Simulation summary

When a neutral vacant Si site (next to 1 Mo, 5 Si, 2 Ta and 2 W) in MoW2TaSi8 (P2/m) (24-atom cell, from the pure elements) is calculated with DFT-r2SCAN, the energy of formation is 2.9 eV.
When the (010) surface of orthorhombic MgGeN2 (Pna21) (10.0 Å film) is calculated with PBE+D3 (remark: doubtful: it includes the strain energy of another functional's geometry), the surface energy γ is 2.1 J m-2.
When the GaTa2Sc2As(110) surface (F222) (4.5 Å film) is calculated with r2SCAN+D3(BJ) (remark: doubtful: it includes the strain energy of another functional's geometry), the surface energy γ is 2.0 J m-2.
We ran DFT-PBE on a neutral vacant Zn site in C15 Zn2Zr (24-atom cell) (remark: doubtful) and found that its D(E) averaged from about 0.4 eV below to about 0.4 eV above E_F is 1.020 states/eV per atom.
When ZrHf2S4Te2 (C2/m) is calculated with r2SCAN+D3(BJ), the E_f is -1.6 eV per atom.
We ran DFT-PBEsol on a substitutional Pb dopant in beta-tin Si (I41/amd) (1 in 32) and found that its substitutional energy is 1.2 eV.
We ran rSCAN on a neutral Li interstitial in Zn3GeO4 (R3m) (32-atom cell) (remark: doubtful: the cells may differ in a second way, such as a distortion that only some of them made, so their differences needn't come from the stated change) and found that its calculated largest energy gap near the Fermi level is 0.936 eV and its calculated HOMO-LUMO energy gap ΔE_HL is 0.000 eV.
We ran PBE+D3(BJ) on In3AlN2As2 (P3m1) and found that its D(E) averaged from about 0.4 eV below to about 0.4 eV above E_F is 0.216 states/eV per atom.
When the (100) surface of TiNiGe (Pnma) (12.4 Å film) is calculated with DFT-PBEsol, the surface energy γ is 2.5 J m-2.
We ran DFT-PBEsol on SrBa3S6 (Imm2) and found that its average volume per atom is 27 Å3/atom.
We ran RPBE on Bi2AlGa (P3m1) and found that its calculated energy band gap is 0.0 eV.
We ran r2SCAN+D4 on CdZn2O3 (Cmc21) and found that its calculated direct band gap is 0.661 eV.
We ran PBE+D3(BJ) on a neutral vacant Sn site in PtSnTe4 (P2/m) (24-atom cell, from the pure elements) and found that its energy of formation is 1.4 eV.
We ran rev-vdW-DF2 on MoWO4Cl4 (Pm) and found that its average nearest-neighbor distance around Mo (CN = 2) is 1.748 Å.
When the Pb6S3Se2Te(100) surface (C2/m) (12.8 Å film) is calculated with DFT-PBEsol, the mean NN distance is 2.821 Å, the distance between the top and bottom atomic planes of the slab is 10.80 Å and the closest atom–atom distance is 2.725 Å.
When the Li2SbNbO6(11-20) surface (R-3) (5.2 Å film) is calculated with DFT-PBE, the electron affinity is 4.1 eV.
We ran DFT-PBE on the AlGaO3(0001) surface (R-3) (13.4 Å film) and found that its mean NN distance is 1.877 Å, its distance between the top and bottom atomic planes of the slab is 11.45 Å and its closest atom–atom distance is 1.790 Å.
When the zincblende CdTe(110) surface (6.9 Å film) is calculated with DFT-r2SCAN, the ionization potential (IP) is 5.5 eV. In the lab, it shows an ionisation energy of 5.8 eV ((110) face).
We ran DFT (LDA) on a (001)-cut slab of TiSi2 (about 11 Å thick) and found that its WF is 3.9 eV.
When a neutral vacant N site (site 3 of 8) in SnGeSiN4 (Pm) (28-atom cell) is calculated with DFT (LDA), the calculated largest energy gap near the Fermi level is 1.163 eV and the calculated HOMO-LUMO energy gap ΔE_HL is 0.000 eV.
When a neutral Sn vacancy in HfSn2GeO8 (Immm) (24-atom cell) is calculated with DFT-PBEsol, the average outward displacement of the defect's nearest neighbors is 0.163 Å and the largest atomic shift in the host crystal is 0.559 Å.
When LaCN2Cl (P21/m) is calculated with DFT-PBEsol, the a-axis length is 5.308 Å, the b-axis lattice constant is 3.985 Å, the c lattice constant is 7.464 Å, the mass density is 4.589 g cm⁻³, the mean NN distance is 1.844 Å and the lattice angle β of the conventional cell is 100.7 degrees. Experiment gives it a = 5.33, b = 4.03, c = 7.545 Å (single crystal, 293 K, single-crystal X-ray diffraction, on the paper's own axes).
We ran DFT-PBE on Au substituting for Ru (site 2 of 6) in Ru2IrCo (P3m1) (16.7% Au) and found that its a-axis length is 2.716 Å, its c lattice constant is 25.79 Å, its mean dopant–neighbour distance over the 12 closest atoms is 2.814 Å and its volume change per atom is 2.606 %.
When a nanosheet of 1T-HfS2 (1 layer) is calculated with optB88-vdW, the electron affinity is 5.4 eV.